{"compound": "schafarzikite-type ZnSb2O4", "system": "neutral vacant O site (Va_O) (next to 2 Sb and 1 Zn), 28-atom supercell, elemental reference states", "method": "revPBE", "remark": "doubtful: it includes the strain energy of another functional's geometry", "formation energy [eV]": 2.64}
{"compound": "CdHgS2", "system": "(11-20) film, about 8 Å thick ({110} on the underlying cubic axes), with Te for the outermost S", "method": "HSE06@PBE", "computed band gap [eV]": 1.38}
{"compound": "hexagonal YPdAl", "space_group": "P-62m", "method": "PET-MAD-S 1.6 (machine-learned potential)", "formation energy [eV/atom]": -0.92}
{"compound": "wurtzite LiCl (11-20) surface", "system": "7.9 Å thick", "observed": "bulk LiCl (Fm-3m): band gap = 9.4 eV", "method": "HSE06+D3(BJ)", "computed smallest direct gap [eV]": 7.149}
{"compound": "Y2TaNbO8", "space_group": "P2", "method": "DFT-PBE", "formation energy [eV/atom]": -3.25}
{"compound": "ordered In0.5Ga0.5Sb (11-20) surface", "space_group": "P3m1", "system": "8.9 Å thick", "method": "DFT-PBEsol", "ionization energy [eV]": 4.78}
{"compound": "Mo3CP2 (10-10) surface", "space_group": "R32", "system": "4.7 Å thick", "method": "MACE-MPA-0 (machine-learned potential)", "surface energy [J/m2]": 1.94}
{"compound": "GdLuO3", "space_group": "P3m1", "method": "MACE-MPA-0 (machine-learned potential)", "formation energy [eV/atom]": -3.66}